DFT results

We ran DFT-r2SCAN on hexagonal Ga₂Mn₆Sn₄Zr [P6/mmm] and found that its ΔE_f is -0.19 eV/atom.
We ran DFT-r2SCAN on hexagonal In₃Pd₂Y₃ [P6̄2m] and found that its ρ_calc is 7.32 g/cm3, its energy relative to competing phases is 26 meV/atom, its atomization energy per atom is 4.29 eV/atom and its total DOS at the Fermi energy is 0.52 per eV per atom.
When cristobalite-like GeSe2 [I-42d] is calculated with DFT-r2SCAN, the conduction-band effective mass is 0.53 m₀.
We ran DFT-HSE06 on Tb2O3 [C2/m] (remark: 4f levels left out) and found that its calculated minimum direct energy gap is 5.68 eV. Experimentally, Tb2O3 (Ia-3) has a band gap of 3.8 eV.
We ran DFT-r2SCAN on orthorhombic BaMnS₂ [Pnma] and found that its max. atomic moment is 4.02 μB, its volume magnetization μ_0M is 0.00 T and its ferromagnetic stabilization energy relative to the lowest competing magnetic order is -150 meV per magnetic atom.
When rhombohedral Ag₄BaGe₂ [R3̄m] is calculated with DFT-r2SCAN, the ρ_calc is 7.64 g/cm3, the energy relative to competing phases is 97 meV/atom, the atomization energy per atom is 3.21 eV/atom and the total DOS at the Fermi energy is 0.33 per eV per atom.
When K2NiF4-type CrO₄Sr₂ is calculated with DFT-r2SCAN, the atomic volume is 12.8 Å³ per atom. Measurements on CrO4Sr2 (Pna21) find a volume of 14.80 Å³/atom (diffraction).
We ran r²SCAN, from the optical spectrum on Zr6MoZn5 [Cmmm] and found that its intraband plasma energy ħω_p is 2.54 eV.
We ran an optimally tuned hybrid (PBE-based, with a spin-orbit correction) on rhombohedral C₂InNaO₆ [R3̄] and found that its calculated lowest direct band gap minus fundamental band gap from the optimally tuned hybrid is 0.88 eV.
When triclinic SiTe₃Tl₃ [P1̄] is calculated with r²SCAN+rVV10, the atomic volume is 33.3 Å³ per atom.
When the (310) surface of Fe13Co3 [Pm-3m] is calculated with DFT-r2SCAN, the γ_surf is 2.67 J m-2.
When monoclinic CdMg₂Se₃ [Cc] (bands: hse06, direction: fastest, kelvin: 300, field: 100, length: 50, height: 0.8) is calculated with ensemble Monte Carlo (on r²SCAN's valleys corrected by HSE06, with an input set by hand) (remark: with an input chosen by hand), the electron v_d,max is 1.63 10⁷ cm/s, the field E at which electron v_d reaches 90% of v_max is 47 kV/cm, the field strength at which the electron drift velocity v_d peaks is 61 kV/cm, the electron drift velocity reduction from E_peak to 2E_peak is 38 %, the drift velocity of electrons in an electric field of 100 kV/cm is 1.21 10⁷ cm/s and the mean electron energy ⟨E⟩ (F = 100 kV/cm) is 0.586 eV.
When rhombohedral Na₂O₆TeTi [R3] is calculated with r²SCANh, the ΔE_f is -2.13 eV/atom.
When tetragonal La₂MnPd₉ [P4/mmm] is calculated with DFT-r2SCAN, the calculated E_gap is 0.00 eV.
When monoclinic C₃Ti₂Zr₂ [C2/m] is calculated with isotropic Eliashberg theory in r²SCAN, the T_c (isotropic Migdal–Eliashberg) is 0.0 K.
We ran DFT-r2SCAN on hexagonal CaIn₂ [P6₃/mmc] and found that its atomic volume is 27.0 Å³ per atom.